1. W3MoO12 [P4/mmm], -1% uniaxial strain along [001]: SevenNet-l3i5 (machine-learned potential) volume 14 Å^3/atom
2. AuCs₂I₆In [P4/mmm]: DFT (PBE) formation energy from the elements -0.9 eV/atom
3. MgO₂Zn [R3̄m], -1.5% strain applied along the [0001] axis: DFT (PBEsol) lowest zone-center optical phonon frequency (negative if imaginary) 170.9 cm^-1, one-third of the trace of the high-frequency dielectric tensor 4.017
4. GeMnRu₂ [Fm3̄m]: DFT (PBE) net spin moment 0.8 μB/atom
5. Al₄AsP₂Sb [Amm2]: PET-OMat-S (machine-learned potential) volume 24 Å^3/atom
6. CoGePd₃Si₃ [Pm]: WC DOS near EF (about ±0.2 eV) 0.289 states/eV per atom
7. TiVSi4 [Amm2]: PET-MAD-S 1.6 (machine-learned potential) formation energy from the elements -0.4 eV/atom
8. AuNiSeTe [R3m], P = 12 GPa: DFT (PBEsol) volume 17 Å^3/atom
9. β-tin silicon [I4₁/amd], +3% strain applied along the [110] axis: MACE-MPA-0 (machine-learned potential) lowest zone-center optical phonon frequency (negative if imaginary) 135.0 cm^-1
10. AgHO₆V₂ [R3]: PET-MAD-S 1.6 (machine-learned potential) (remark: without LO-TO splitting) highest optical phonon frequency at Γ 1244 cm^-1
11. B20 NiSi [P213]: PET-MAD-S 1.6 (machine-learned potential) volume 11 Å^3/atom; vs lab value: NiSi (Pnma): volume 12.15 Å³/atom (diffraction)
12. NbS₄W, ultrathin sheet: DFT (PBEsol) E_vac − EF 5.9 eV
13. InGaS2 [P-6m2], at 1.5 GPa: PBE+D3(BJ) volume 23 Å^3/atom
14. B₆Fe₄La₃Os₄ [Fmm2]: DFT (PBEsol) volume 13 Å^3/atom
15. Al₄Ni₃Pt [R3]: MACE-MPA-0 (machine-learned potential) volume 13 Å^3/atom
16. CdS₂Te₂Zn₃ [Cmm2], +2% equibiaxial strain in (010): r2SCAN meta-GGA E_strained − E_unstrained 5.971 meV atom⁻¹, mean in-plane normal stress in the tension-positive convention 1.957 GPa
17. BiO₆Sn₂Ta [R3̄]: r2SCAN meta-GGA calculated bandgap energy 2.2 eV
18. HfSnSe4 [P2/m]: r2SCAN+rVV10 DOS near EF (about ±0.2 eV) 0.156 states/eV per atom
19. Nd3Cr11B4 [Cmmm]: DFT (PBE) lattice parameter a 5.331 Å, b-axis length 9.040 Å, lattice parameter c 10.18 Å
20. CN₃Ti₄ [Cmmm], biaxially strained by +1% in the (100) plane, cell otherwise fixed: DFT (PBE) DOS near EF (about ±0.2 eV) 0.384 states/eV per atom, E_strained − E_unstrained 3.816 meV atom⁻¹, mean in-plane normal stress in the tension-positive convention 6.313 GPa
21. Al₆Fe₂HfNb₂ [Pmmn]: DFT (PBE) lattice parameter a 5.223 Å, b-axis length 8.539 Å, lattice parameter c 7.704 Å
22. SeTeW, ultrathin sheet, +4.8% equibiaxial in-plane strain: DFT-LDA (remark: without LO-TO splitting) highest optical phonon frequency at Γ 273 cm^-1
23. C₅Si₄Sn [I4̄m2], shear strain of +5.4% between the [100] and [001] directions: DFT (PBE) (remark: without LO-TO splitting) highest optical phonon frequency at Γ 867 cm^-1
24. GeSnTe₂ [C2/m], +0.75% equibiaxial strain in (100): DFT (PBE) volume 30 Å^3/atom
25. CMo₃N₃Ti [P3m1], +1.6% equibiaxial strain in (0001): r2SCAN meta-GGA lattice parameter a 2.922 Å, lattice parameter c 11.13 Å, density ρ 7.864 g/cm³, average nearest-neighbor distance ⟨dNN⟩ 2.169 Å, minimum distance from Mo to its nearest neighbors 2.152 Å, longest Mo–neighbour distance in the first coordination sphere 2.257 Å
26. CaO₂Sn [R3m]: DFT (PBE) density ρ 4.516 g/cm³, average nearest-neighbor distance ⟨dNN⟩ 2.205 Å, lattice parameter a 3.956 Å, lattice parameter c 15.53 Å, ⟨dNN⟩ (Ca site, 3-fold coordination) 2.374 Å
27. C₂SiTi [P3m1], at the lattice parameters of ZrSiC₂: GW (G₀W₀@PBE) calculated bandgap energy 1.7 eV
28. NaGeI3 [R3m]: r2SCAN meta-GGA effective mass of electrons 0.27 m_e
29. N₃Nb₂Ta [Amm2]: r2SCAN meta-GGA formation energy from the elements -1.3 eV/atom
30. CdMnSe₂ [R3̄m], +1.5% strain applied along the [0001] axis: MACE-MPA-0 (machine-learned potential) E_strained − E_unstrained 1.017 meV atom⁻¹, uniaxial stress (tension positive) 0.990 GPa
31. AgCu₂In [Cmmm], at the lattice parameters of AgCu₂Al: WC DOS near EF (about ±0.2 eV) 0.256 states/eV per atom, ⟨vF⟩ 11.23 10⁵ m/s
32. BiRbSe₂ [R3̄m]: MACE-MPA-0 (machine-learned potential) formation energy from the elements -0.8 eV/atom